Computed values

Experiment gives Si3N4 (Fd-3m) a = 7.738 Å (cubic spinel (gamma), powder, quoted from earlier experiment) and a density of 3.93 g/cm³ (cubic spinel, approximate, high-pressure phase metastable at ambient pressure).
Q: What does DFT (PBEsol) give for γ-Si3N4 (Fd-3m)?
A: The unit cell dimension a is 7.746 Å, the crystallographic density D$_{x}$ is 4.009 g cm⁻³, the average nearest-neighbor distance is 1.807 Å and the shortest distance between silicon and a neighbouring atom is 1.777 Å.

Q: What does SCAN give for TiTa$_{2}$Si$_{6}$ (C222)?
A: The average DOS within approximately ±0.2 eV of the Fermi level is 0.222 states/eV per atom.

Q: What does rev-vdW-DF2 give for Li5F3Cl2 (R-3m) (at 1.5 GPa)?
A: The calculated energy gap is 4.7 eV.

Task: estimate the DFT (r2SCAN) result for Cd$_{4}$SSe$_{2}$Te (Pm) (biaxially strained by +1% in the (001) plane).
Answer: unit cell dimension a 7.204 Å, lattice parameter b 4.413 Å, c-axis length 7.488 Å, crystallographic density D$_{x}$ 5.352 g cm⁻³, average nearest-neighbor distance 2.632 Å and smallest first-neighbour distance of selenium 2.633 Å